Simulation summary

[hybrid DFT (HSE06)] thallium arsenic selenide (Tl3AsSe3) [R3m]: formation enthalpy = -0.35 eV atom⁻¹
[BLYP] vacancy-ordered double perovskite cesium tin(IV) iodide: V/N = 55.1 Å3/atom [measured: volume 43.67 Å³/atom (293 K, diffraction)]